First-principles data

DFT-HSE06 run on zinc-blende GaN (F-43m), at 10 GPa finished: theoretical E_g (direct) = 3.406 eV [experimental value: GaN (F-43m) at ambient pressure: band gap = 3.28 eV]